Computed values

The 193Ir Mössbauer spectrum of MgIr2B2 in I4/mmm was studied in r2SCAN, where its quadrupolar splitting for Ir equals 5.37 mm/s, its principal EFG component V$_{zz}$ at the Ir site equals 34.8 ×10²¹ V/m² and its asymmetry parameter of the electric field gradient at Ir equals 0.00. A Ni$_{i}$ center in Ca$_4$NiO$_6$ in R-3c, no. 167 (in equilibrium with the competing phases the host would decompose into) was studied in r2SCAN with HSE06 band edges (remark: further charges may be stable), where its formation energy at the VBM for charge state +3 equals 0.28 eV and its formation energy at the VBM for charge state +2 equals 0.69 eV. Within r2SCAN with HSE06 band edges, a Fe$_{Cu}$ center in CuGaOS in P2$_1$/c, no. 14 is found to have a (+/0) level's depth below the conduction band minimum of 0.25 eV. Within r2SCAN+SOC, BaPd$_3$ in R-3m, no. 166 is found to have a magnetocrystalline anisotropy constant of 0.12 MJ/m³ and an anisotropy energy E$_{ani}$ of 0.020 meV per magnetic atom. Within r2SCAN, CaScPt in Pnma is found to have a principal EFG component V$_{zz}$ at the Pt site of -16.1 ×10²¹ V/m² and an asymmetry parameter of the electric field gradient at Pt of 0.53. Experiment gives ZnSb2O6 (P42/mnm) a volume of 11.19 Å³/atom (diffraction). Within revTPSS, trirutile ZnSb$_2$O$_6$ is found to have a volume of 12 Å^3/atom. Sc$_7$NCl$_{12}$ in R-3, no. 148 was studied in r2SCAN, where its Curie temperature equals 34 K, its magnetic transition temperature (MFA) equals 81 K, its Curie–Weiss θ equals 81 K and its magnon bandwidth W equals 224 meV. Within r2SCAN+rVV10, a neutral V$_{Bi}$ center in Bi$_2$MnTe$_4$ in R-3m, no. 166 (Bi-rich) is found to have a formation energy before relaxation of 2.60 eV. PtAl$_4$B in I4$_1$/amd, no. 141 was studied in r2SCAN, where its principal EFG component V$_{zz}$ at the Pt site equals 5.75 ×10²¹ V/m² and its asymmetry parameter of the electric field gradient at Pt equals 0.00. Within r2SCAN, Ti3Co2 in P4/mmm is found to have a number of electrons per f.u. not assigned to any atom of 0.10. Within r2SCAN, AgCuF$_4$ in P2$_1$/c, no. 14 is found to have a u$_{rms}$(Ag) along a at 298 K of 0.101 Å, a square root of the b-axis mean-square displacement of Ag at 298 K of 0.105 Å, an rms displacement of Ag along c at 298 K of 0.120 Å, a u$_{rms}$(Cu) along a at 298 K of 0.092 Å, a square root of the b-axis mean-square displacement of Cu at 298 K of 0.097 Å and an rms displacement of Cu along c at 298 K of 0.106 Å. Within HSE06+SOC, CB electrons in Ba$_3$Ta$_2$S$_8$ in P2/m, no. 10 is found to have a thermoelectric power at 900 K and a carrier density of 1e+21 cm⁻³ of -27 μV K⁻¹. Within r2SCAN+SOC, Ta$_2$VO$_6$ in P-31m, no. 162 is found to have a magnetocrystalline anisotropy constant of 0.097 MJ/m³ and an anisotropy energy E$_{ani}$ of 0.064 meV per magnetic atom. Cs$_2$CuAuF$_8$ in Immm, no. 71 was studied in r2SCAN+U, where its principal EFG component V$_{zz}$ at the Au site equals -13.3 ×10²¹ V/m², its asymmetry parameter of the electric field gradient at Au equals 0.31, its magnitude of e²qQ/h at the Au site equals 175 MHz and its Au NQR frequency ν$_{NQR}$ (highest line) equals 89.0 MHz. Within r2SCAN+SOC, TlPbVCl$_6$ in P312, no. 149 is found to have a magnetocrystalline anisotropy constant of -0.090 MJ/m³ and an anisotropy energy E$_{ani}$ of -0.15 meV per magnetic atom. Within r2SCAN+SOC, C$_{16}$H$_{24}$Mn$_3$N$_{22}$O$_{10}$ in P-1, no. 2 is found to have a magnetocrystalline anisotropy constant of 0.014 MJ/m³ and an anisotropy energy E$_{ani}$ of 0.022 meV per magnetic atom.